First-principles data

rev-vdW-DF2 run on Al2B2N3As (space group Pmm2) finished: cell volume per atom = 12.2 Å^3/atom
PBE run on Ga₄SnO₈ (space group C2/m) finished: cell volume per atom = 12.2 Å^3/atom
PBEsol run on Li2PdGa (space group F-43m) finished: cell volume per atom = 13.7 Å^3/atom
PET-OMat-S (machine-learned potential) run on B2 LuIr, (001) plane strained biaxially by +0.5% finished: cell volume per atom = 18.9 Å^3/atom [expt.: unstrained LuIr (Pm-3m): volume = 18.50 Å³/atom (diffraction)]
PBEsol run on NiAg₂Cu₄ (space group I4mm), (001) plane strained biaxially by -4.5% finished: cell volume per atom = 12.5 Å^3/atom
r²SCAN run on Ni3GeSi2 (space group Pm), +2% uniaxial strain along [001] finished: cell volume per atom = 11.9 Å^3/atom
rev-vdW-DF2 run on 2H-tungsten(IV) selenide (space group P6₃/mmc) finished: cell volume per atom = 20.6 Å^3/atom [expt.: volume = 20.15 Å³/atom (diffraction)]
PET-OMat-S (machine-learned potential) run on Ni₂Pt₂GeSi₃ (space group Pm) finished: cell volume per atom = 14.2 Å^3/atom
SevenNet-0 (machine-learned potential) run on Cs₂PbO₃ (space group Cmcm) finished: cell volume per atom = 23.6 Å^3/atom
SevenNet-l3i5 (machine-learned potential) run on Ta2NbN3 (space group R32), -0.8% biaxial strain in the (10-10) plane finished: cell volume per atom = 10.9 Å^3/atom
MACE-MPA-0 (machine-learned potential) run on ordered Hg₀.₅Zn₀.₅S (space group P3m1), at 1 GPa finished: cell volume per atom = 23.0 Å^3/atom
LDA run on SnMoS₄ (space group P-6m2) finished: cell volume per atom = 18.7 Å^3/atom
PBEsol run on Ti₂Nb₂VN₅ (space group I4mm), (100) plane strained biaxially by +2% finished: cell volume per atom = 9.9 Å^3/atom
optB88-vdW run on HfSnO₄ (space group Cmmm), +1.2% strain applied along the [100] axis finished: cell volume per atom = 12.7 Å^3/atom
RPBE run on SrAl₂HfO₆ (space group R32), at 1.5 GPa finished: cell volume per atom = 10.6 Å^3/atom
PBEsol run on YAl₂N₃ (space group P3m1) finished: cell volume per atom = 12.7 Å^3/atom
PBE+D3 run on indium(II) selenide (space group R3m) finished: cell volume per atom = 30.7 Å^3/atom
PBEsol run on θ-aluminum(III) oxide (space group C2/m), (001) plane strained biaxially by -3% finished: cell volume per atom = 9.1 Å^3/atom [expt.: unstrained Al2O3 (C2/m): volume = 9.37 Å³/atom (diffraction)]
PBE run on HfTi3Si4 (space group Pm), +1% uniaxial strain along [010] finished: cell volume per atom = 15.6 Å^3/atom
GFN1-xTB (tight binding) run on Sn (space group P63/mmc) finished: cell volume per atom = 34.5 Å^3/atom [expt.: Sn (I41/amd): volume = 27.06 Å³/atom (298 K, diffraction)]
MEAM (force field) run on CoCu (space group P3m1) finished: cell volume per atom = 11.5 Å^3/atom
GFN1-xTB (tight binding) run on AlB₅N₆ (space group R32), -1.6% strain applied along the [11-20] axis (remark: doubtful: it relaxed to a cell whose proportions differ from the given one's by over 8%) finished: cell volume per atom = 10.4 Å^3/atom
r²SCAN run on CaHgGeSb₂ (space group P-6m2), (0001) plane strained biaxially by -1.6% finished: cell volume per atom = 31.2 Å^3/atom
PBE+D3(BJ) run on ordered W₀.₅Mo₀.₅Te₂ (space group P2₁/m) finished: cell volume per atom = 24.3 Å^3/atom
CHGNet 0.3.0 (machine-learned potential) run on cubic CaVO₃, at 9 GPa finished: cell volume per atom = 10.9 Å^3/atom
vdW-DF-cx run on AlBN₂ (space group P-6m2) finished: cell volume per atom = 11.7 Å^3/atom
PET-OMAD-S (machine-learned potential) run on SrCu2Sb2 (space group P4/nmm) finished: cell volume per atom = 21.7 Å^3/atom
r2SCAN+rVV10 run on fcc copper finished: cell volume per atom = 11.3 Å^3/atom [expt.: volume = 11.60 Å³/atom (diffraction)]
PBE run on Co₃NiSi₈ (space group Pmmm) finished: cell volume per atom = 12.9 Å^3/atom
PBE run on KZnLaH6 (space group P3m1) finished: cell volume per atom = 11.4 Å^3/atom
PBEsol run on thallium monoiodide (space group Fm-3m) finished: cell volume per atom = 40.5 Å^3/atom [expt.: TlI (Pm-3m): volume = 36.99 Å³/atom (diffraction)]
PBE run on rock-salt SiC (space group Fm-3m) finished: cell volume per atom = 8.3 Å^3/atom [expt.: SiC (R3m): volume = 10.35 Å³/atom (diffraction)]